Crystal, Symmetry, System, Theory, Remark, Result, measured
FeV, Pm-3m, -2% biaxial strain in the (001) plane, r2SCAN, doubtful, lowest optical-branch frequency at the BZ center (negative for an imaginary mode) 203.7 1/cm, -
V₅Ni, P2/m, +1.5% biaxial (001) strain at constant perpendicular cell length, HISS, -, calculated VBM–CBM gap 0.00 eV, -
CoPd₃, P4/mmm, -, PBEsol+SOC, -, density of states within about 0.2 eV of the Fermi energy 1.071 states/eV per atom; largest local magnetic moment (spin contribution) 2.007 Bohr magnetons; magnitude of the largest atomic orbital magnetic moment 0.101 Bohr magnetons, "CoPd3 (phase not stated): ordered moment = 2 μB (for Co, neutron diffraction)"
ordered CdS₀.₈Se₀.₂, R3m, under an applied pressure of 8 GPa, PBEsol, -, mean atomic volume 22.8 A^3/atom, -
MgTiPt₆, P4/mmm, -, SevenNet-0 (machine-learned potential), -, isotropic shear modulus μ (Hill approximation) 48.54 GPa; isotropic Young's modulus in the Voigt–Reuss–Hill (VRH) scheme 133.9 GPa; elastic stiffness coefficient c11 240.6 GPa; elastic stiffness coefficient c12 158.9 GPa; elastic stiffness coefficient c13 157.9 GPa; elastic stiffness coefficient c33 232.1 GPa, -
Ge₈SSe₃Te₄, R3̄m, -, PET-MAD-S 1.6 (machine-learned potential), -, bulk modulus 55 GPa, -
YNaSSe, Cmmm, -, r²SCAN-L, -, formation energy per atom -1.89 eV/atom, -
InB₃Sb₂As₂, Amm2, -, HSE06, -, density of states within about 0.2 eV of the Fermi energy 0.134 states/eV per atom, -
CsAgMgTe2, I-4m2, "+3% uniaxial strain along [100], other dimensions held", r2SCAN, -, ε(0) 10.2, -
YPd₂Al, P6₃/mmc, +1.12% [112̄0]/[11̄00] shear strain, PBEsol, without LO-TO splitting, highest Γ-point phonon frequency 297 1/cm, -
LaAlSe₂, Pmn2₁, -, mBEEF, -, mean atomic volume 24.5 A^3/atom, -
SrLaIr₂P₂, P3̄m1, -, r2SCAN, -, lowest optical-branch frequency at the BZ center (negative for an imaginary mode) 58.73 1/cm, -
Pb₂GeSSe₅, P3m1, -, rVV10, -, lowest optical-branch frequency at the BZ center (negative for an imaginary mode) -103.3 1/cm, -
In2Ga2BAs5, I-4m2, +3% uniaxial strain along [110], LDA, -, E_strained − E_unstrained 4.507 meV/atom; applied uniaxial stress (σ > 0 for tension) 2.229 GPa, -
Hf₂ZrAlC₄, Pmmm, -, vdW-DF2, -, mean atomic volume 12.8 A^3/atom, -
SrCl₄, P1̄, -, r2SCAN, -, unit-cell parameter a 5.353 Å; unit-cell edge length b 7.882 Å; c-axis length 7.902 Å; ρ 2.578 g cm⁻³; mean nearest-neighbor separation 2.532 Å, -
Sn₅Ge₄C₃, Cm, -, r2SCAN, -, calculated VBM–CBM gap 0.00 eV, -
CdHg₅S₂Se₄, P1, -1% isotropic strain within the (001) plane, Stillinger-Weber (force field), -, lowest optical-branch frequency at the BZ center (negative for an imaginary mode) 51.77 1/cm, -
CdY₂ScN, P4/mmm, -, r2SCAN, -, mean atomic volume 20.9 A^3/atom, -
V₂WTi₂, R3̄m, -, PBEsol, -, resistivity–mean free path product in the basal plane 6.536 10⁻¹⁶ Ω m²; product of resistivity and electron mean free path along the c direction 10.45 10⁻¹⁶ Ω m²; polycrystalline Poisson's ratio ν (Hill average) 0.399; longitudinal acoustic velocity (polycrystalline average) 5.218 km/s; polycrystalline transverse sound velocity 2.143 km/s; θD^el 295.2 K, -
Hf₂NbC₃, P3̄m1, uniaxial [0001] strain of +1.6%, LDA, -, calculated VBM–CBM gap 0.00 eV, -
ordered Si₀.₂₅Ge₀.₇₅, R3̄m, -, GFN1-xTB (tight binding), without LO-TO splitting, highest Γ-point phonon frequency 378 1/cm, -
orthorhombic germanium monosulfide, Pnma, uniaxial [001] strain of +1.6%, rVV10, -, E_strained − E_unstrained 0.379 meV/atom; applied uniaxial stress (σ > 0 for tension) 0.337 GPa, -
phi-AgIn₂, I4/mcm, -1% isotropic strain within the (001) plane, r2SCAN, -, mean atomic volume 22.2 A^3/atom, unstrained AgIn2 (I4/mcm): volume = 22.17 Å³/atom (diffraction)
Ta₄Mo₃, I4/mmm, -, r2SCAN, -, density of states within about 0.2 eV of the Fermi energy 0.842 states/eV per atom; isotropic shear modulus μ (Hill approximation) 55.16 GPa; isotropic Young's modulus in the Voigt–Reuss–Hill (VRH) scheme 153.3 GPa; elastic stiffness coefficient c11 354.0 GPa; elastic stiffness coefficient c12 171.6 GPa; elastic stiffness coefficient c13 170.6 GPa, -
Bi₂OS₂, P4/nmm, -3% isotropic strain within the (110) plane, rVV10, -, calculated min. direct gap 0.775 eV, "unstrained Bi2OS2 (tetragonal layered, CeOBiS2 type, P4/nmm): band gap = 0.99 eV (powder, diffuse reflectance)"
Ba₂BiNbO₆, C2/m, -, revM06, -, calculated min. direct gap 5.007 eV, "Ba2BiNbO6 (double perovskite, R-3): smallest direct gap = 3.24 eV (film, UV-vis transmission and reflection)"
AgNaSn₂Cl₆, R3, -, HSE06, -, lowest optical-branch frequency at the BZ center (negative for an imaginary mode) 37.25 1/cm, -
CaMgS₂, Cmcm, -, LDA, -, mean atomic volume 21.0 A^3/atom, -
ordered SrGa₁.₅Al₂.₅, P4̄m2, -, HSE06, -, calculated VBM–CBM gap 0.00 eV, -
SrAg₂PbCl₆, R3̄, uniaxial [11̄00] strain of -0.75%, MN12-SX, "doubtful: the k-points may have missed a band edge, or a crossing of bands", calculated VBM–CBM gap 4.60 eV, -
CaBi₂SnO₆, R3, uniaxial [112̄0] strain of +0.5%, r²SCAN+D3(BJ)-ATM, -, mean electronic dielectric constant ε∞ 5.034; n∞ (orientational average) 2.244, -